Computed values

[PBE0] Na2Hf2O5 (No. 12): calculated band gap = 5.79 eV
[HSE06 hybrid DFT] Mg3BeO4 (No. 186): calculated band gap = 5.52 eV
[HLE17] NaScO2 (R3m): calculated band gap = 4.42 eV
[GAM] RaInO6I (P312): calculated band gap = 2.02 eV
[DFT (PBEsol)] Al2BiPTe4 (No. 10): calculated band gap = 0.00 eV
[HSE06 hybrid DFT] FeAl (No. 74), +2% biaxial strain in the (001) plane (remark: doubtful: it relaxed to a cell whose proportions differ from the given one's by over 8%): calculated band gap = 0.00 eV; vs measured: unstrained FeAl (Pm-3m): band gap = 0 eV (metallic, no gap)
[GW (G0W0@r2SCAN)] KN3 (No. 166): calculated band gap = 7.25 eV
[HSE06+D3(BJ)] NbOCl2Br (No. 12), at 8 GPa: calculated band gap = 2.86 eV
[HISS] Ag2ZnO4 (No. 88), on the lattice of Ag2CdO4: calculated band gap = 2.58 eV
[HSE06 hybrid DFT] Ag2CdTiSe2Te2 (No. 42): calculated band gap = 0.90 eV
[OFR2] SiS (Cmc21): calculated band gap = 0.20 eV
[HSE06 hybrid DFT] BaAlIn3 (No. 107): calculated band gap = 0.00 eV
[GW (G0W0@HSE06)] K5CuO4 (No. 12): calculated band gap = 2.76 eV
[HSE06 hybrid DFT] wurtzite ZnS, +1.5% shear strain between [0001] and [11-20]: calculated band gap = 3.44 eV; vs measured: unstrained ZnS (2H, P63mc): band gap = 3.91 eV (2 K, gap at Gamma)
[MS0] ZrMoS2SeTe (No. 1): calculated band gap = 0.00 eV
[HSEsol] CdTe (No. 62): calculated band gap = 1.09 eV; vs measured: CdTe (β, F-43m): band gap = 1.44 eV (300 K)
[MS-PBEl] TiVPd8 (P4/m): calculated band gap = 0.00 eV
[DFT-LDA] LiSb3O4I2 (No. 38): calculated band gap = 1.22 eV
[DFT-LDA] In2GaAs2Sb (No. 156), -0.8% uniaxial strain along [0001]: calculated band gap = 0.00 eV
[sX-LDA] Li3As (No. 223), on the lattice of Li3P: calculated band gap = 1.14 eV
[DD-RSH-CAM] NaAgF2 (P21/m), -1% uniaxial strain along [100]: calculated band gap = 5.40 eV
[HSE06 hybrid DFT] La2AgAl7 (No. 115): calculated band gap = 0.00 eV
[HSE12s] TaNb2Mo3 (No. 38): calculated band gap = 0.00 eV
[HSE06 hybrid DFT] smithsonite (ZnCO3) (R-3c), -3% biaxial strain in the (11-20) plane, other dimensions held: calculated band gap = 5.86 eV